DFT results

We ran DFT-LDA on ordered Cd0.5Zn0.5O in P-4m2, No. 115 (remark: without LO-TO splitting) and found that its highest zone-center phonon frequency is 518 cm⁻¹.
We ran DFT (PBE) on β-yttrium disilicate and found that its lattice constant a is 6.918 Å, its lattice constant b is 9.058 Å, its lattice constant c is 4.791 Å, its density is 3.913 g/cm³, its mean distance to the nearest neighbour is 1.762 Å and its β of the conventional cell is 102.0 °. In the lab, it shows a = 6.873, b = 8.97, c = 4.718 Å (298 K, on the paper's own axes) and a density of 4.02 g/cm³ (β, theoretical (X-ray) density).
We ran r2SCAN+D3(BJ) on TeSe3 in P4/mmm, No. 123 (+0.8% uniaxial strain along [001]) and found that its calculated band gap is 0.00 eV.
When Fe2PtNi in Pmm2 (-0.5% biaxial strain in the (010) plane) is calculated with CHGNet 0.3.0 (machine-learned potential), the volume is 12.5 Å³ per atom.
When BiCuSeO in P4/nmm, No. 129 (-3% biaxial strain in the (110) plane) is calculated with vdW-DF, the energy relative to the unstrained cell is 12.96 meV/atom and the mean in-plane stress, positive in tension is -3.738 GPa.
We ran DFT (r2SCAN) on ε-zirconium dihydride in I4/mmm, No. 139 and found that its volume is 9.1 Å³ per atom. Experiment gives it a volume of 9.13 Å³/atom (diffraction).
When TaCoCu in Cmcm, No. 63 is calculated with EAM (force field) (remark: without LO-TO splitting), the highest zone-center phonon frequency is 390 cm⁻¹.
When theta-tantalum nitride (-2.4% biaxial strain in the (0001) plane) is calculated with DFT (PBEsol), the volume is 10.2 Å³ per atom. Experiment gives unstrained TaN (P-6m2) a volume of 10.78 Å³/atom (diffraction).